Calculated properties

Task: estimate the optB86b-vdW result for AlSb in F-43m (on the lattice of GaSb).
Answer: Poisson's ratio (Voigt–Reuss–Hill average) 0.282, polycrystalline longitudinal elastic wave velocity vl 4.730 km/s, vt (polycrystal) 2.604 km/s and Debye temperature from elastic constants 280.4 K
Experiment gives unstrained AlSb (F-43m) a Poisson's ratio of 0.268 (isotropic average of measured elastic constants), a longitudinal speed of sound of 4.85 km/s (298 K) and a transverse speed of sound of 2.84 km/s. Experiment gives unstrained AlSb (zincblende, F-43m) a Debye temperature of 295.4 K (from elastic constants, referred to 0 K).

Q: What does LDA give for vacancy-ordered double perovskite Cs2SnCl6?
A: The Poisson's ratio (Voigt–Reuss–Hill average) is 0.283, the polycrystalline longitudinal elastic wave velocity vl is 2.975 km/s, the vt (polycrystal) is 1.637 km/s and the Debye temperature from elastic constants is 179.8 K.

Task: estimate the r2SCAN+rVV10 result for ordered In0.75Ga0.25P in P-43m.
Answer: Poisson's ratio (Voigt–Reuss–Hill average) 0.277, Vickers hardness HV from an empirical formula 5.917 GPa, polycrystalline longitudinal elastic wave velocity vl 5.233 km/s, vt (polycrystal) 2.904 km/s and Debye temperature from elastic constants 333.7 K

Q: What does r2SCAN give for β-PbF2?
A: The Poisson's ratio (Voigt–Reuss–Hill average) is 0.356, the polycrystalline longitudinal elastic wave velocity vl is 3.744 km/s, the vt (polycrystal) is 1.770 km/s and the Debye temperature from elastic constants is 229.3 K.
In the lab, it shows a Poisson's ratio of 0.334 (fluorite, single crystal, 298 K, Hill average of single-crystal constants, resonance), a longitudinal speed of sound of 3.431 km/s (fluorite, single crystal, 300 K, Hill average of single-crystal constants, ultrasonic pulse), a transverse speed of sound of 1.717 km/s (fluorite, single crystal, 300 K, Hill average of single-crystal constants, ultrasonic pulse) and a Debye temperature of 225 K (cubic, single crystal).

Q: What does PBEsol give for rock-salt ScP in Fm-3m?
A: The Poisson's ratio (Voigt–Reuss–Hill average) is 0.234, the polycrystalline longitudinal elastic wave velocity vl is 7.471 km/s, the vt (polycrystal) is 4.403 km/s and the Debye temperature from elastic constants is 553.4 K.

Q: What does r2SCAN+rVV10 give for cuprite (Cu2O)?
A: The Poisson's ratio (Voigt–Reuss–Hill average) is 0.486, the polycrystalline longitudinal elastic wave velocity vl is 4.649 km/s, the vt (polycrystal) is 0.765 km/s and the Debye temperature from elastic constants is 111.5 K.
When Cu2O (Pn-3m) is measured, the Poisson's ratio is 0.455 (Cu2O type, Hill average from single-crystal elastic constants, ultrasonic pulse), the longitudinal speed of sound is 4.5 km/s (single crystal) and the Debye temperature is 187.8 K (cubic, single crystal, 293 K, from elastic constants, from Hill average of single-crystal elastic constants, ultrasonic pulse).

Q: What does PBE+D3(BJ) give for ZnSe?
A: The Poisson's ratio (Voigt–Reuss–Hill average) is 0.313, the polycrystalline longitudinal elastic wave velocity vl is 4.363 km/s, the vt (polycrystal) is 2.278 km/s and the Debye temperature from elastic constants is 268.6 K.
Experiment gives ZnSe (F-43m) a Poisson's ratio of 0.28 (sphalerite, CVD material), a longitudinal speed of sound of 4.27 km/s (298 K), a transverse speed of sound of 2.46 km/s and a Debye temperature of 270 K (calorimetric, T to 0 limit, from fit to heat capacity data).

Q: What does PBEsol give for Ca2RuH6 in Fm-3m?
A: The Poisson's ratio (Voigt–Reuss–Hill average) is 0.211, the polycrystalline longitudinal elastic wave velocity vl is 5.906 km/s, the vt (polycrystal) is 3.573 km/s and the Debye temperature from elastic constants is 545.1 K.

Q: What does PBEsol give for Ge3N4 in I-43d?
A: The Poisson's ratio (Voigt–Reuss–Hill average) is 0.275, the Vickers hardness HV from an empirical formula is 15.10 GPa, the polycrystalline longitudinal elastic wave velocity vl is 7.476 km/s, the vt (polycrystal) is 4.168 km/s and the Debye temperature from elastic constants is 615.9 K.
Experimentally, Ge3N4 (Fd-3m) has a Vickers hardness of 25 GPa (load 5 N).

Task: estimate the LDA result for GaAs.
Answer: Poisson's ratio (Voigt–Reuss–Hill average) 0.241, Vickers hardness HV from an empirical formula 6.936 GPa, polycrystalline longitudinal elastic wave velocity vl 4.991 km/s, vt (polycrystal) 2.914 km/s and Debye temperature from elastic constants 342.4 K
In the lab, it shows a Poisson's ratio of 0.29 (sphalerite), a Knoop hardness of 750 kgf/mm² (cubic, 298 K), a longitudinal speed of sound of 5.24 km/s, a transverse speed of sound of 3.35 km/s (300 K) and a Debye temperature of 344 K (0 K).

Task: estimate the PBE result for MgO.
Answer: Poisson's ratio (Voigt–Reuss–Hill average) 0.194, polycrystalline longitudinal elastic wave velocity vl 9.401 km/s, vt (polycrystal) 5.793 km/s and Debye temperature from elastic constants 896.1 K
In experiments on it, the Poisson's ratio is 0.18 (298 K), the longitudinal speed of sound is 9.708 km/s (rock salt, 298 K, Hill average from single-crystal constants, ultrasonic pulse), the transverse speed of sound is 6.01 km/s (periclase, 298 K, isotropic average from elastic moduli) and the Debye temperature is 946 K (periclase, single crystal).

Task: estimate the PBEsol result for Li2InPb in Fm-3m.
Answer: Poisson's ratio (Voigt–Reuss–Hill average) 0.299, polycrystalline longitudinal elastic wave velocity vl 2.927 km/s, vt (polycrystal) 1.569 km/s and Debye temperature from elastic constants 191.8 K

Task: estimate the LDA result for diamond cubic Si in Fd-3m.
Answer: Poisson's ratio (Voigt–Reuss–Hill average) 0.228, Vickers hardness HV from an empirical formula 9.275 GPa, polycrystalline longitudinal elastic wave velocity vl 8.647 km/s, vt (polycrystal) 5.130 km/s and Debye temperature from elastic constants 623.3 K
When it is measured, the Poisson's ratio is 0.28 (298 K), the Vickers hardness is 11.7 GPa (175 g load), the longitudinal speed of sound is 8.98 km/s (cubic, 0 K), the transverse speed of sound is 5.3 km/s (cubic) and the Debye temperature is 640 K.

Q: What does PBEsol give for alpha-Sn?
A: The Poisson's ratio (Voigt–Reuss–Hill average) is 0.281, the Vickers hardness HV from an empirical formula is 3.287 GPa, the polycrystalline longitudinal elastic wave velocity vl is 3.549 km/s, the vt (polycrystal) is 1.960 km/s and the Debye temperature from elastic constants is 199.2 K.
Measurements on it find a Debye temperature of 210 K (gray). Measurements on Sn (I41/amd) find a Vickers hardness of 5 kgf/mm² and a transverse speed of sound of 1670 m/s (298 K, rolled). Measurements on Sn (beta (white tin), I41/amd) find a Poisson's ratio of 0.33. Measurements on Sn (phase not stated) find a longitudinal speed of sound of 3.32 km/s (bulk (plate) velocity).

Task: estimate the LDA result for cubic Li3Bi.
Answer: Poisson's ratio (Voigt–Reuss–Hill average) 0.197

Q: What does AM05 give for rock-salt NbN?
A: The Poisson's ratio (Voigt–Reuss–Hill average) is 0.333, the polycrystalline longitudinal elastic wave velocity vl is 7.779 km/s, the vt (polycrystal) is 3.896 km/s and the Debye temperature from elastic constants is 590.7 K.
Experiment gives NbN (Fm-3m) a Poisson's ratio of 0.26 (sound velocity) and a Debye temperature of 363 K (calorimetric, heat capacity). Experiment gives NbN (hexagonal epsilon-NbN, P63/mmc) a longitudinal speed of sound of 8.77 km/s (ceramic, 300 K, ultrasonic interferometry) and a transverse speed of sound of 4.91 km/s (ceramic, 300 K, ultrasonic interferometry).